First-principles data

Co (R-3m); MEAM (force field); volume: 11.4 Å³ per atom; vs measured: Co (Fm-3m): volume = 11.13 Å³/atom (291 K, diffraction)
CaZn2AlSi (Imm2); r2SCAN; volume: 18.2 Å³ per atom
LiInTe2 (Pnnm); HSE06; volume: 27.3 Å³ per atom
Fe2CoNi5 (Cmmm); r2SCAN; volume: 10.9 Å³ per atom